Computed values

## B3AlP2As2(010) surface (Cm, #8), 8.5 Å thick film
HSE06+D3(BJ) results
computed Eg (direct): 1.175 eV

## MoN (P63/mmc)
PBEsol results
DOS near EF (about ±0.2 eV): 0.395 states/eV per atom

## ordered Si0.5Ge0.5O2 (P63mc, #186)
LDA results
cell volume per atom: 18.5 Å^3/atom

## Cd3ZnS2Se2 (R3m), neutral Zn-on-Cd antisite (site 1 of 3), 32-atom cell, from the pure elements
PBE results
remark: doubtful: it includes the strain energy of another functional's geometry
formation energy E_f: -0.31 eV

## InGaNAs (R3m), (11-20) surface, 7.4 Å film
PBE+D3 results
remark: doubtful: it includes the strain energy of another functional's geometry
surface energy: 0.12 J/m^2

## NbPb2 (P6222, #180), molybdenum dopant on a niobium site (Mo_Nb), 16.7% Mo-doped
PBE results
DOS near EF (about ±0.4 eV): 0.653 states/eV per atom

## Nb3Mo4(001) surface (C2/m, #12), 21.3 Å thick film
LDA results
remark: doubtful: it includes the strain energy of another functional's geometry
surface energy: 3.46 J/m^2

## Ge2SiN4 (Pm), C substituting for N (site 4 of 8), 1 in 16
HSE06@PBE results
computed HOMO-LUMO gap: 1.898 eV
net μ_spin per cell: 1 μ_B
largest local spin magnetic moment μ_spin: 0.227 μ_B

## MgCd2ZnO4 (Amm2)
MACE-MPA-0 (machine-learned potential) results
cell volume per atom: 15.3 Å^3/atom

## elemental rhodium (Rh) (Fm-3m, #225), (111) slab, 8.9 Å thick film
WC results
computed E_gap: 0.00 eV
experiment: bulk Rh (Fm-3m): band gap = 0 eV (a metal, no gap)

## ordered SnPI0.5Br0.5 (Cm, #8)
rev-vdW-DF2 results
remark: doubtful: it includes the strain energy of another functional's geometry
energy of mixing ΔE_mix (reference states: SnPI and SnPBr, both in space group Cm): -1.024 meV atom⁻¹

## 4H-ZnS (P63mc), (10-10) surface, 13.3 Å film
PBEsol+D3 results
remark: doubtful: it includes the strain energy of another functional's geometry
surface energy: 0.89 J/m^2

## Pb2CGe(11-20) surface (R3m, #160), 6.2 Å thick film
PBEsol results
remark: doubtful: the cells may differ in a second way, such as a distortion that only some of them made, so their differences needn't come from the stated change
DOS near EF (about ±0.2 eV): 0.381 states/eV per atom

## ordered In0.25Ga0.75Se (P3m1, #156)
PBE+D3(BJ) results
cell parameter a: 3.839 Å
unit-cell edge length c: 16.05 Å

## 2H-niobium(IV) sulfide
PBE+D3(BJ) results
DOS near EF (about ±0.2 eV): 0.867 states/eV per atom

## Hf2ZrSSe5 (P3m1), Sc substituting for Hf (site 1 of 2), 1 in 14
PBE+D3(BJ) results
cell parameter a: 3.707 Å
unit-cell edge length c: 17.94 Å
average distance from the dopant site to its 6 nearest neighbors: 2.685 Å
ΔV/V (per-atom volumes): -0.679 %